DFT results

Formula, Symmetry, Case, Method, Remark, Result, measured
ZnS, -, "(110) film, about 10 Å thick", SCAN, -, electron affinity 3.35 eV, -
trigonal TiCuAl3(11-20), P3m1, 8.3 Å film, DFT-PBE, doubtful: it includes the strain energy of another functional's geometry, surface energy 1.29 J/m², -
trigonal Mg3HgSTe3, P3m1, "neutral S vacancy, 32-atom cell", DFT-PBEsol, -, calculated widest gap near the Fermi level 0.853 eV; calculated gap between filled and empty levels 0.853 eV, -
rhombohedral PbSiC2, R3m, -, HSE06@PBE, -, calculated band gap 1.33 eV, -
tetragonal Ag2Zn, I4/mmm, "In replacing Zn, 1 in 9", DFT-PBE, -, density of states within about 0.4 eV of the Fermi level 0.283 states/eV per atom, -
tetragonal TaZrCu(100), I4mm, 7.2 Å film, PET-MAD-S 1.6 (machine-learned potential), -, surface energy 2.25 J/m², -
rhombohedral SnBiSbTe4, R3m, "2D sheet, 1 layer", rev-vdW-DF2, -, energy of formation -0.16 eV per atom, -
Ga3AsSb2, Imm2, -, DFT-PBE, -, energy of formation -0.22 eV per atom, -
Si2GeN4, P1, "In substituting for Ge (site 2 of 4), 1 in 4", DFT-PBE, "doubtful: the moment doesn't fit the electron count, so bands are partly filled on this k-mesh", net spin moment of the cell 0.557 μB; largest spin moment on one atom 0.166 μB, -
InCr3O4Cl4, -, sheet, RPBE, -, net moment 0.75 μB per atom, -
rhombohedral silver chromium diselenide, R3m, -, DFT-PBE, -, volume 21.4 Å³ per atom, "volume = 20.66 Å³/atom (4 K, diffraction)"
TaW, -, "(100) thin film, about 10 Å thick, with Mo for the outermost Ta", DFT-PBEsol, doubtful, density of states within about 0.2 eV of the Fermi level 1.496 states/eV per atom, -